DFT results

Crystal & Space group & System & Theory & Remark & Calculated energy gap [eV] & experimental value \\
\hline
tetragonal Pb3MgS4 & P4/mmm & - & DFT-r2SCAN & - & 0.6 & - \\
tetragonal HfTa3Nb2Ru6 & P4mm & - & optB88-vdW & - & 0.0 & - \\
NiO & R-3m & -0.75% uniaxial strain along [1-100] & RS-DDH & doubtful: the step to a band edge, which was taken from another method's bands, may not hold here & 2.8 & unstrained NiO (R-3m): band gap = 3.5 eV (4 K, optical reflectivity) \\
monoclinic potassium tetrachloroplumbate(II) & C2/m & (001) biaxial strain, ε = -0.8% & DFT-r2SCAN & - & 4.0 & - \\